PET-MAD-S 1.6+D3(BJ) (machine-learned potential) predicts that Ba2TiSnO6 (C2/m) (on the lattice of Ba2PbSnO6) (remark: without LO-TO splitting) has a highest optical phonon frequency at Γ of 635 1/cm. hybrid DFT (HSE06) gives Au2AgZn (P4/mmm, tetragonal) (P = 3 GPa) (remark: without LO-TO splitting) a highest optical phonon frequency at Γ of 175 1/cm. hybrid DFT (HSE06) predicts that Ba4MgAl (P4/mmm) (on the lattice of Ba4MgIn) (remark: without LO-TO splitting) has a highest optical phonon frequency at Γ of 157 1/cm. hybrid DFT (HSE06) predicts that Cs4Sn3PbSb4 (P3m1, trigonal) ((10-10) in-plane biaxial strain of -2.4%) (remark: without LO-TO splitting) has a highest optical phonon frequency at Γ of 167 1/cm. DFT-PBEsol predicts that α-Ga2O3 (R-3c) (remark: without LO-TO splitting) has a highest optical phonon frequency at Γ of 669 1/cm. As measured, Ga2O3 (corundum, R-3c) has a highest zone-centre phonon of 686.7 cm⁻¹ (film, Raman scattering). GFN1-xTB (tight binding) predicts that SnSi5 (I-4m2, tetragonal) (remark: without LO-TO splitting) has a highest optical phonon frequency at Γ of 455 1/cm. DFT-PBEsol predicts that barium indate (Ima2, orthorhombic) ((001) in-plane biaxial strain of -1%) (remark: without LO-TO splitting) has a highest optical phonon frequency at Γ of 635 1/cm. MACE-MPA-0 (machine-learned potential) gives Sm2Rh6BC (Fm-3m, cubic) (remark: without LO-TO splitting) a highest optical phonon frequency at Γ of 501 1/cm. DFT (r2SCAN) gives SnSi4Ge2C (Cm, monoclinic) (remark: without LO-TO splitting) a highest optical phonon frequency at Γ of 713 1/cm. hybrid DFT (HSE06) gives YHfAs (P4/nmm, tetragonal) (remark: without LO-TO splitting) a highest optical phonon frequency at Γ of 206 1/cm. DFT-PBEsol predicts that Tl2Na2TiTe4 (C222) (on the lattice of Cs2Na2TiTe4) (remark: without LO-TO splitting) has a highest optical phonon frequency at Γ of 285 1/cm. SevenNet-0 (machine-learned potential) predicts that ordered La3As1.5P0.5 (Cm, monoclinic) (under uniaxial strain of +1.5% in the [100] direction) (remark: without LO-TO splitting) has a highest optical phonon frequency at Γ of 222 1/cm.